Relaxed structures from a DFT study of interstitial Ni in TiO2 (P42/mnm)

They can include metastable forms and reference structures, such as a clean host or a free molecule. Learned potentials proposed many of the starting structures, and made any amorphous part.

A periodic cell (NiO52Ti26, charge +1, atomic moments summing to 1 μB), relaxed in r2SCAN with forces of up to 0.25 eV/Å left:
79
Lattice="9.1927 0 -2.9531 0 4.5963 -8.8593 4.5963 9.1927 0" pbc="T T T"
Ti 6.862 6.958 -10.363
O 10.149 12.898 -10.374
O 8.246 5.497 -10.295
O 10.111 8.338 -10.318
O 8.278 10.061 -10.341
Ti 11.477 11.426 -10.328
Ti 4.829 4.556 -8.859
Ti 9.223 4.598 -8.864
O 6.019 6.022 -8.85
O 10.593 6.009 -8.865
O 3.214 7.786 -8.854
O 7.811 7.805 -8.859
O 5.982 10.601 -8.856
O 12.405 12.374 -8.863
O 1.267 6.133 -8.848
Ti 4.569 9.195 -8.846
Ti 9.202 9.182 -8.824
O 10.582 10.608 -8.842
O 7.948 12.243 -8.849
Ni 2.303 4.58 -8.601
O 0.903 3.712 -7.405
O 3.673 5.466 -7.413
O 8.295 5.499 -7.381
Ti 6.937 6.929 -7.387
Ti 2.29 6.986 -7.364
O 5.513 8.306 -7.379
O 10.108 8.299 -7.375
O 8.282 10.044 -7.356
O 3.698 10.079 -7.369
O 12.91 10.084 -7.371
Ti 6.909 11.397 -7.384
Ti 11.592 11.459 -7.389
O 5.557 3.715 -7.344
O 3.2 3.19 -5.911
O 7.811 3.195 -5.895
Ti 4.598 4.599 -5.917
Ti 9.165 4.595 -5.919
O 5.988 6.012 -5.909
O 10.585 6.003 -5.912
O 3.215 7.802 -5.892
O 7.809 7.786 -5.892
Ti 4.622 9.162 -5.885
Ti 9.245 9.21 -5.87
O 6 10.579 -5.887
O 10.582 10.6 -5.911
Ti 2.3 2.314 -4.459
Ti 6.904 6.89 -4.469
O 12.838 10.075 -4.469
Ti 6.828 2.322 -4.438
O 0.903 3.696 -4.426
O 5.488 3.708 -4.424
O 10.108 3.73 -4.439
O 3.694 5.498 -4.433
O 8.286 5.49 -4.425
Ti 2.307 6.885 -4.426
Ti 11.442 6.906 -4.449
O 5.511 8.286 -4.416
O 10.095 8.292 -4.421
O 8.293 10.095 -4.422
O 3.2 3.208 -2.955
O 7.808 3.185 -2.96
Ti 9.186 4.6 -2.957
O 5.982 5.994 -2.952
O 12.371 7.771 -2.954
Ti 8.948 0.039 -2.943
O 1.408 1.403 -2.937
O 5.991 1.422 -2.947
Ti 4.559 4.629 -2.945
O 10.579 5.983 -2.947
O 3.213 7.771 -2.941
O 7.791 7.781 -2.939
Ti 4.653 9.163 -2.908
Ti 9.113 9.208 -2.914
O 3.694 0.89 -1.452
Ti 2.276 2.363 -1.518
O 5.497 3.717 -1.476
O 3.686 5.487 -1.466
Ti 6.897 6.81 -1.516
O 5.535 8.332 -1.422

A periodic cell (NiO52Ti26), relaxed in HSE06 with forces of up to 0.18 eV/Å left:
79
Lattice="9.1927 0 -2.9531 0 4.5963 -8.8593 4.5963 9.1927 0" pbc="T T T"
Ti 6.847 6.953 -10.367
O 8.3 10.082 -10.351
O 10.126 12.911 -10.371
O 8.291 5.49 -10.336
O 10.089 8.329 -10.335
Ti 11.441 11.449 -10.344
O 5.971 10.524 -8.957
Ti 4.759 4.584 -8.877
O 6.058 5.999 -8.874
O 10.596 6.003 -8.852
O 1.347 6.054 -8.867
O 3.179 7.81 -8.886
O 7.794 7.805 -8.865
Ti 4.574 9.225 -8.857
O 10.591 10.601 -8.867
O 7.872 12.353 -8.925
O 12.378 12.383 -8.857
Ti 9.132 4.621 -8.839
Ti 9.207 9.155 -8.834
Ni 2.334 4.637 -7.972
O 5.497 3.699 -7.381
O 8.298 5.492 -7.388
O 3.836 5.617 -7.403
Ti 6.902 6.946 -7.373
Ti 2.308 7.017 -7.402
O 5.488 8.295 -7.383
O 10.096 8.297 -7.388
O 8.316 10.045 -7.376
O 3.705 10.088 -7.383
O 12.879 10.074 -7.373
Ti 6.906 11.351 -7.364
Ti 11.579 11.44 -7.389
O 5.403 12.812 -7.404
O 7.792 3.188 -5.916
O 3.205 3.255 -5.866
Ti 4.683 4.57 -5.889
Ti 9.194 4.575 -5.902
O 6.03 6.005 -5.908
O 10.585 5.99 -5.916
O 3.176 7.815 -5.882
O 7.793 7.789 -5.905
Ti 4.609 9.19 -5.891
Ti 9.246 9.19 -5.887
O 10.594 10.6 -5.908
O 5.955 10.536 -5.801
Ti 2.3 2.347 -4.516
Ti 2.32 6.85 -4.458
Ti 11.461 6.93 -4.495
Ti 6.887 2.278 -4.422
O 0.883 3.706 -4.438
O 5.511 3.715 -4.434
O 10.083 3.709 -4.444
O 3.727 5.502 -4.434
O 8.303 5.49 -4.433
Ti 6.903 6.888 -4.422
O 5.475 8.272 -4.416
O 10.085 8.289 -4.436
O 8.316 10.097 -4.442
O 12.863 10.073 -4.449
O 6.007 1.42 -2.966
O 3.193 3.206 -2.95
O 7.799 3.191 -2.962
Ti 9.173 4.626 -2.953
O 6.006 5.993 -2.965
O 7.791 7.802 -2.975
O 12.353 7.781 -2.973
Ti 13.622 9.177 -2.953
O 1.404 1.392 -2.935
Ti 4.577 4.636 -2.943
O 10.591 5.988 -2.948
O 3.184 7.772 -2.945
Ti 4.69 9.172 -2.92
Ti 9.094 9.213 -2.948
O 3.727 0.902 -1.483
Ti 2.293 2.329 -1.536
O 5.477 3.683 -1.491
O 3.692 5.481 -1.489
O 5.477 8.299 -1.466
Ti 6.904 6.851 -1.433

A periodic cell (NiO52Ti26), relaxed in DD-RSH-CAM with forces of up to 0.14 eV/Å left:
79
Lattice="9.1927 0 -2.9531 0 4.5963 -8.8593 4.5963 9.1927 0" pbc="T T T"
O 8.301 5.503 -10.351
Ti 6.865 6.973 -10.378
O 10.048 8.352 -10.355
Ti 11.449 11.427 -10.362
O 10.093 12.889 -10.357
O 8.306 10.134 -10.327
O 3.219 7.869 -9.021
O 5.966 10.529 -9.008
Ti 4.787 4.629 -8.9
O 1.495 5.886 -8.857
O 6.06 5.998 -8.885
O 7.788 7.808 -8.874
Ti 4.573 9.193 -8.881
Ti 9.194 9.181 -8.858
O 10.613 10.58 -8.869
O 12.334 12.388 -8.857
Ti 9.054 4.608 -8.846
O 7.708 12.501 -8.846
O 5.492 3.694 -7.395
Ni 2.3 4.596 -7.406
O 8.3 5.499 -7.389
O 3.879 5.617 -7.399
Ti 6.942 6.965 -7.353
Ti 2.315 7.142 -7.408
O 5.496 8.303 -7.396
O 10.082 8.254 -7.418
O 8.34 10.037 -7.385
O 3.703 10.084 -7.393
O 12.902 10.101 -7.369
Ti 6.876 11.242 -7.385
Ti 11.561 11.432 -7.381
O 5.316 12.768 -7.396
O 1.476 5.871 -5.953
O 7.777 3.195 -5.92
O 3.115 3.318 -5.941
Ti 9.225 4.546 -5.891
Ti 4.743 4.613 -5.913
O 6.054 6.005 -5.907
O 10.598 5.969 -5.914
O 7.791 7.801 -5.922
Ti 4.631 9.198 -5.9
Ti 9.263 9.152 -5.903
O 10.609 10.58 -5.915
O 3.228 7.857 -5.783
O 5.984 10.517 -5.765
Ti 2.303 2.386 -4.466
O 5.503 3.694 -4.456
Ti 2.337 6.85 -4.506
Ti 11.474 6.895 -4.528
O 8.342 10.104 -4.46
Ti 6.876 2.29 -4.437
O 0.852 3.69 -4.434
O 10.049 3.681 -4.422
O 3.746 5.496 -4.45
O 8.308 5.501 -4.442
Ti 6.879 6.879 -4.366
O 5.487 8.283 -4.404
O 10.079 8.279 -4.447
O 12.887 10.088 -4.44
O 1.415 1.397 -2.957
O 6.026 1.413 -2.971
O 3.185 3.198 -2.98
O 7.775 3.209 -2.968
Ti 4.543 4.608 -2.956
Ti 9.147 4.666 -2.968
O 6.018 6.005 -2.978
O 10.59 5.983 -2.956
O 3.165 7.769 -2.962
O 7.789 7.82 -2.97
O 12.333 7.782 -2.979
Ti 13.611 9.144 -2.979
Ti 4.67 9.202 -2.952
Ti 9.124 9.223 -2.978
O 3.753 0.908 -1.501
O 5.49 3.691 -1.518
O 3.709 5.502 -1.526
O 5.445 8.29 -1.488
Ti 2.285 2.234 -1.444
Ti 6.894 6.942 -1.405
